With r2SCAN meta-GGA, we obtain for CaMn₂N₃ (space group P2/c, no. 13) a ρ_calc of 4.35 g cm⁻³, an energy above the lowest-energy combination of other phases of 255 meV/atom and a cohesive energy E_c of 4.35 eV/atom.
With r2SCAN meta-GGA, we obtain for GaTi3N4 (space group P-6m2) a ρ_calc of 5.55 g cm⁻³, an energy above the lowest-energy combination of other phases of 81 meV/atom, a cohesive energy E_c of 6.04 eV/atom and a N(E_F) of 0.41 per eV per atom.
With r2SCAN meta-GGA, we obtain for lead zirconate titanate 50/50(101) (space group P4mm, no. 99) a surface formation energy of 0.99 J m⁻².
With r2SCAN meta-GGA, we obtain for Sc₃FeCo₂ (space group P4/mmm, no. 123) a net spin moment of 0.43 μB per atom.
Calculations on NiCo₃S₄ (space group P4̄2m, no. 111) with r2SCAN+rVV10 yield a ρ_calc of 4.67 g cm⁻³, a cohesive energy E_c of 4.39 eV/atom and a N(E_F) of 0.49 per eV per atom.
With r2SCAN meta-GGA, we obtain for Ti₄VGa (space group P2₁/m, no. 11) a net spin moment of 0.00 μB per atom.
Calculations on MgAlH₅ (space group P2₁/c, no. 14) with r2SCANh yield a calculated direct gap E_g^dir of 4.07 eV, a ρ_calc of 1.45 g cm⁻³ and an energy above the lowest-energy combination of other phases of 19 meV/atom.
Calculations on BaSc₂Sn₃ (space group P6/mmm, no. 191) with r2SCAN meta-GGA yield a ΔE_f of -0.67 eV/atom.
Calculations on Ca₃Y₂P₄ (space group C2/c, no. 15) with r2SCAN meta-GGA yield a ΔE_f of -1.42 eV/atom.
With r2SCAN meta-GGA, we obtain for Nb4B (space group P4/nbm) a calculated E_g of 0.00 eV.
With r2SCAN meta-GGA, we obtain for ScCo₂Sn (space group I4/mmm, no. 139) a maximum on-site magnetic moment of 1.02 μ_B, a net magnetization of 0.21 T, a Fermi-level spin polarization magnitude of 27 % and an energy of the lowest non-ferromagnetic order relative to the ferromagnetic state of 9 meV per magnetic atom. Experimentally, ScCo2Sn (Fm-3m) has a saturation moment per atom of 0.255 μB (at 4.2 or 5 K). Experimentally, ScCo2Sn (Fm-3m) has an ordered moment of 0.55 μB (for Co, magnetization at 5 K).
With r2SCAN meta-GGA, we obtain for Li₂PO₃F (space group R3̄, no. 148) a volume per atom of 11.5 Å3/atom.
Calculations on RuAu₃P₃ (space group P2₁/m, no. 11) with r2SCAN+rVV10 yield a ρ_calc of 11.37 g cm⁻³, an energy above the lowest-energy combination of other phases of 80 meV/atom, a cohesive energy E_c of 4.38 eV/atom and a N(E_F) of 0.23 per eV per atom.
With r2SCAN meta-GGA, we obtain for HfNbCu₂ (space group Pccm, no. 49) (NM calculation) a ΔE_f of -0.09 eV/atom.
Calculations on Ba₃Nb₂O₈ (space group C2/m, no. 12) with r2SCAN meta-GGA yield a calculated direct gap E_g^dir of 5.35 eV.
With r2SCAN meta-GGA, we obtain for FeAl₃N₄ (space group P3m1, no. 156) a net magnetization after relaxing the spin orientations of 0.00 T and a net magnetic moment per magnetic atom with unconstrained spin directions of 0.00 μ_B.
With r2SCAN+rVV10, we obtain for Li₃CaCuTe₃(101̄7) (space group R3m, no. 160) a surface formation energy of 0.41 J m⁻².
Calculations on ScGa₃O₃ (space group C2/m, no. 12) with r2SCAN meta-GGA yield an energy above the lowest-energy combination of other phases of 118 meV/atom and a cohesive energy E_c of 5.03 eV/atom.
With r2SCAN meta-GGA, we obtain for YNiRuIr (space group Cm) a volume per atom of 16.3 Å3/atom.
Calculations on GaTiO3 (space group Cmcm) with r2SCAN+U yield a ΔE_f of -2.64 eV/atom.
With r2SCAN meta-GGA, we obtain for V₄Ni₅ (space group I4/mmm, no. 139) a ΔE_f of -0.13 eV/atom.
With r2SCAN meta-GGA, we obtain for YOsO₄ (space group P2/c, no. 13) a ρ_calc of 7.70 g cm⁻³, an energy above the lowest-energy combination of other phases of 56 meV/atom and a cohesive energy E_c of 6.21 eV/atom.
With r2SCAN+U, we obtain for La2Cu2O5 (space group Pbam) a B_0 of 133 GPa.
Calculations on Li₂MnNb₂O₅ (space group R3m, no. 160) with r2SCAN+U yield a net spin moment of 0.00 μB per atom.